[HSE06+D3] PbF2 (Fm-3m): volume = 17.2 Å³ per atom [observed: volume = 17.46 Å³/atom (diffraction)]
[r2SCAN+rVV10] GaZn2AgS4 (I-4): volume = 20.2 Å³ per atom